Simulation summary

[GGA-PBEsol] PdNiO2 (R-3m), +0.5% biaxial strain in the (0001) plane (remark: without LO-TO splitting): highest zone-center phonon frequency = 624 cm-1
[r²SCAN] trigonal Al1 C1 N1 Si1 (P3m1), under biaxial strain of -1.5% in the (11-20) plane: lattice constant a = 3.060 Å, lattice constant c = 4.944 Å, density = 3.322 g/cm³, mean distance to the nearest neighbour = 1.829 Å, shortest distance from Si to its first shell of neighbours = 1.793 Å, longest distance from Si to its first shell of neighbours = 1.862 Å
[PET-MAD-S 1.6 (machine-learned potential)] rhombohedral Ca2 Hg1 Se4 Zn1 (R3m): lowest optical phonon at the zone centre (negative if imaginary) = 15.69 cm⁻¹
[r²SCAN] orthorhombic Hf2 Mg3 Pd3 Ti1 Zr3 (Cmm2): mean distance from Ti to its 13 nearest neighbours = 3.019 Å
[GGA-PBEsol] KLiPtF6 (P312): volume = 15.5 Å³/atom
[PBEsol+DMFT] trigonal F6 Sr1 V1 Zn1 (P312): largest lasting moment of a d shell in the paramagnet = 2.993 μB, largest instantaneous moment of a d shell = 3.019 μB
[GGA-PBEsol] monoclinic Al1 B1 Ga1 In1 P4 (Pm), -2.4% uniaxial deformation along [001]: calculated band gap = 0.53 eV
[DFT-LDA] cubic B1 Co3 Zr1 (Pm-3m), in the ZrRh₃B lattice (remark: without LO-TO splitting): highest zone-center phonon frequency = 484 cm-1
[r²SCAN] tetragonal Hg3 Te5 Zn2 (I-4m2): lattice constant a = 4.504 Å, lattice constant c = 32.11 Å, density = 6.989 g/cm³, mean distance to the nearest neighbour = 2.735 Å
[GGA-PBEsol] cubic Ga1 In1 (Fd-3m): formation energy = 0.08 eV/atom
[r²SCAN] MgPdO3 (P6322): calculated smallest direct gap = 1.868 eV
[GGA-PBEsol] tetragonal Co1 Ir4 Ni1 (P4/mmm): volume = 12.9 Å³/atom
[PET-OMat-S (machine-learned potential)] tetragonal Ba2 Ca6 La3 Sr1 (I4mm): formation energy = 0.08 eV/atom
[HSE06+D3(BJ)] triclinic Hf2 S5 Se1 Ti1 (P1): calculated band gap = 0.96 eV
[r²SCAN] orthorhombic Al1 As3 Ga3 P1 (Pmm2), (001) biaxial strain, ε_∥ = +3%, ε_⊥ = 0 (remark: doubtful): static dielectric constant = 13.3
[SevenNet-0 (machine-learned potential)] rhombohedral Ca2 I1 In1 O6 (R3): lowest optical phonon at the zone centre (negative if imaginary) = 49.96 cm⁻¹
[r²SCAN] orthorhombic La1 Na1 S1 Se2 Sr1 (Cmcm): lattice constant a = 4.400 Å, lattice constant b = 13.85 Å, lattice constant c = 10.88 Å, density = 4.404 g/cm³, mean distance to the nearest neighbour = 2.787 Å, mean distance from Na to its 4 nearest neighbours = 2.669 Å
[DFT-LDA] orthorhombic C3 Si1 (Pmma) (remark: without LO-TO splitting): highest zone-center phonon frequency = 1131 cm-1
[mBEEF] Rb2LiYBr6 elpasolite (Fm-3m): volume = 33.6 Å³/atom
[GGA-PBEsol] Al6AsP2Sb3 (C2/m): volume = 19.7 Å³/atom
[HSE] orthorhombic Ba1 Cu2 Ge1 Se4 (I222): calculated smallest direct gap = 1.254 eV, hole mass (harmonic mean over directions) = 0.504 m_e; vs measured: Ba1 Cu2 Ge1 Se4 (P3121): band gap 1.88 eV (powder)
[r2SCAN+SOC] rhombohedral As1 Lu2 Te1 (R3m): density of states within about 0.2 eV of the Fermi level = 0.440 states/eV per atom, mean Fermi velocity = 4.387 10⁵ m/s
[r2SCAN+D3(BJ)-ATM] rhombohedral O6 Sc3 Y1 (R-3): formation energy = -3.79 eV/atom
[r2SCAN+rVV10] tetragonal Al2 Pt1 Rh1 (I-4m2): resistivity times mean free path, ρλ (in the basal plane) = 9.870 10⁻¹⁶ Ω m², resistivity times mean free path, ρλ (along c) = 13.32 10⁻¹⁶ Ω m²